Simulation summary

With r2SCAN+rVV10, we obtain for Ba₄GeAs₄ (P4̄3n, cubic) a volume of 33 Å³ per atom. Measurements on it find a volume of 33.56 Å³/atom (diffraction).